DFT results

Crystal; Space group; Functional; Atomic volume [A^3/atom]; experimental value
PtZr; Pm-3m; revPBE; 19.0; volume = 18.13 Å³/atom (diffraction)